Au4HfSn4Zr2 (I-42m, tetragonal)
functional: r2SCAN meta-GGA
atomic volume: 24.2 Å³ per atom

TiRuRhSn (F-43m)
functional: r2SCAN meta-GGA
atomic volume: 15.6 Å³ per atom

Ca2O5RhSr (Immm, orthorhombic)
functional: r2SCAN meta-GGA
atomic volume: 13.3 Å³ per atom

KO12P3Sn4 (R3c, rhombohedral)
functional: r2SCAN meta-GGA
atomic volume: 17.1 Å³ per atom
observed: volume = 16.74 Å³/atom (293 K, diffraction)

K2FeMo2O8·2H2O (P-1)
functional: r²SCAN+U
atomic volume: 13.4 Å³ per atom

O15Rb2Si6Ti (Cc, monoclinic)
functional: r2SCAN meta-GGA
atomic volume: 14.3 Å³ per atom
observed: volume = 14.15 Å³/atom (diffraction)

Cu2MnPd3 (P-3m1, trigonal)
functional: r2SCAN meta-GGA
atomic volume: 13.8 Å³ per atom

In4Zn (I4/m, tetragonal)
functional: r2SCAN meta-GGA
atomic volume: 24.0 Å³ per atom

Li4Ba2InSb3 (P-4m2)
functional: r²SCAN+rVV10
atomic volume: 26.4 Å³ per atom

AuBaZn2 (R3m, rhombohedral)
functional: r2SCAN meta-GGA
atomic volume: 25.3 Å³ per atom

LaMg4Rh (Pmma, orthorhombic)
functional: r2SCAN meta-GGA
atomic volume: 23.4 Å³ per atom

quadruple perovskite CaCu3Fe4O12 (Im-3, cubic)
functional: r²SCAN+U
atomic volume: 9.9 Å³ per atom

CaLa2MgN (P4/mmm, tetragonal)
functional: r²SCAN+rVV10
atomic volume: 26.7 Å³ per atom

Ba4PPd (C2/m, monoclinic)
functional: r²SCAN+rVV10
atomic volume: 47.7 Å³ per atom

PTeTi2 (R3m, rhombohedral)
functional: r2SCAN meta-GGA
atomic volume: 18.4 Å³ per atom

FeGeHf (P-62m, hexagonal)
functional: r2SCAN meta-GGA
atomic volume: 15.6 Å³ per atom